According to HSE06, CuLiBa2 (P4/mmm, #123) (remark: doubtful: it includes the strain energy of another functional's geometry) has an E_f of 0.04 eV per atom.
At the r2SCAN level, PbCd3STe3 (P3m1, #156) shows an E_f of -0.51 eV per atom.
According to r²SCAN+rVV10, ZrTi2SSe5 (P3m1) has an E_f of -1.44 eV per atom.
At the r²SCAN+D3(BJ) level, Sr2SCl2 (R-3m) (remark: doubtful) shows a direction-averaged hole mass m_h (harmonic mean) of 1.283 mₑ.
According to PBEsol, Fe5W (P-62m, #189) (on the lattice of WNi5) has a density of electronic states g(E) within roughly 0.2 eV on either side of the Fermi level of 1.068 states/eV per atom, a spin polarization near the Fermi level of -4.12 % and a largest local spin magnetic moment μ_spin of 0.921 μB.
At the HSE06 level, AlInCaGe2 (P3m1, #156) shows a density of electronic states g(E) within roughly 0.2 eV on either side of the Fermi level of 0.064 states/eV per atom, a modulus of rigidity (Hill average) of 32.72 GPa, a modulus of elasticity (Hill average) of 81.63 GPa, an elastic stiffness constant C11 of 112.1 GPa, an elastic stiffness constant C12 of 35.77 GPa and an elastic stiffness constant C13 of 28.09 GPa.
At the r2SCAN level, Al3GaZn2O8 (R-3m, #166) shows an E_f of -2.67 eV per atom.
At the PBEsol level, brownmillerite In2Sr2O5 (Ima2, #46) (-1.2% biaxial strain in the (100) plane) shows a lowest optical-branch frequency at the BZ center (negative for an imaginary mode) of 57.79 1/cm.
In experiments on unstrained VO2 (P42/mnm), the volume is 9.77 Å³/atom (diffraction). At the HSE06 level, VO2(R) (+1% uniaxial strain along [110]) shows an average volume per atom of 9.8 A^3/atom.
According to AM05, MnP-type NiSi (Pnma) (-2% uniaxial strain along [001]) has a density of electronic states g(E) within roughly 0.2 eV on either side of the Fermi level of 0.230 states/eV per atom, a strain-induced change in total energy of 2.074 meV atom⁻¹ and a σ (uniaxial, tension positive) of -2.703 GPa.
At the PET-MAD-S 1.6 (machine-learned potential) level, HfMoSn (I4/mmm) shows a lowest optical-branch frequency at the BZ center (negative for an imaginary mode) of -120.0 1/cm.
According to PET-OMAD-S (machine-learned potential), AuLuSSe (R-3m, #166) has an average volume per atom of 21.6 A^3/atom.
Experiment gives SnCu3 (Pmmn) a = 4.32, b = 5.49, c = 4.74 Å (diffraction, on the paper's own axes). Experiment gives unstrained SnCu3 (orthorhombic Cu3Ti type, Pmmn) a density of 8.9 g/cm³. According to r2SCAN, epsilon-SnCu3 (Pmmn, #59) (+1.6% biaxial strain in the (001) plane) has a unit cell dimension a of 4.349 Å, a unit cell dimension b of 5.565 Å, a c-axis length of 4.684 Å, a ρ of 9.063 g/cm³, a nearest-neighbor distance averaged over all atoms of 2.610 Å and a shortest Sn–neighbor distance in the first coordination shell of 2.703 Å.
At the optB88-vdW level, 4H-SnSe2 (P63mc, #186) (remark: without LO-TO splitting) shows a highest phonon wavenumber at q = 0 (without LO–TO splitting) of 233 1/cm.
At the PBEsol level, NbTi2Si3 (P-6m2, #187) shows an average volume per atom of 15.0 A^3/atom.
At the BEEF-vdW level, ZrSrAs2O8 (C2/m, #12) shows an average volume per atom of 15.8 A^3/atom.
According to PBEsol, Al4Zn3Y (P4/mmm, #123) has a density of electronic states g(E) within roughly 0.2 eV on either side of the Fermi level of 0.207 states/eV per atom, a modulus of rigidity (Hill average) of 44.19 GPa, a modulus of elasticity (Hill average) of 112.9 GPa, an elastic stiffness constant C11 of 121.6 GPa, an elastic stiffness constant C12 of 58.92 GPa and an elastic stiffness constant C13 of 66.48 GPa.
At the LDA level, Tl2SrPbBr6 (R3) shows an average electron effective mass of 0.92 mₑ.
According to LDA (VWN), gray As (-3% uniaxial strain along [11-20]) has a density of electronic states g(E) within roughly 0.2 eV on either side of the Fermi level of 0.152 states/eV per atom and an average band velocity magnitude at E_F of 5.628 10⁵ m/s.
According to TASK, Al4PBiSb2 (R3m, #160) has a direction-averaged hole mass m_h (harmonic mean) of 0.220 mₑ.
At the r2SCAN level, Mg3NSb (Pm-3m) shows an average volume per atom of 16.3 A^3/atom.
Measurements on YSi2 (P6/mmm) find a volume of 17.53 Å³/atom (diffraction). At the PET-OMat-S (machine-learned potential) level, ThSi2-type YSi2 (I41/amd) shows an average volume per atom of 19.3 A^3/atom.
At the BLYP level, GaAgSe2O8 (C2/m, #12) (remark: doubtful: it includes the strain energy of another functional's geometry) shows an E_f of -0.35 eV per atom.
According to HISS, NbMo2TiC4 (Pmm2, #25) has a density of electronic states g(E) within roughly 0.2 eV on either side of the Fermi level of 0.317 states/eV per atom.
At the r²SCAN+rVV10 level, ZrGeS3Te (P3m1, #156) (on the lattice of ZrSnS3Te) shows a lowest optical-branch frequency at the BZ center (negative for an imaginary mode) of 21.08 1/cm.
According to r2SCAN, InLaO3 (P63/mmc, #194) (at 4 GPa) has a relative volume variation of -2.637 %.
At the PBEsol level, Pt4NiPd3Si4 (I-42m) shows a lowest optical-branch frequency at the BZ center (negative for an imaginary mode) of 45.49 1/cm.
According to PET-OMat-S (machine-learned potential), arsenopyrite-type FeAsTe (-2% uniaxial strain along [010]) has an average volume per atom of 18.0 A^3/atom.
According to PET-MAD-S 1.6 (machine-learned potential), Sn3Ge3S3Te2Se (Cm, #8) has a bulk modulus of 27 GPa.
According to LDA, Al4GaSb5 (I-4m2, #119) has an average volume per atom of 28.6 A^3/atom.
According to PET-MAD-S 1.6 (machine-learned potential), Ta3Nb5Au2 (Amm2) (at 2 GPa) (remark: without LO-TO splitting) has a highest phonon wavenumber at q = 0 (without LO–TO splitting) of 208 1/cm.
At the HSE06 level, Al4NAs3 (Amm2, #38) shows a calculated VBM–CBM gap of 0.00 eV.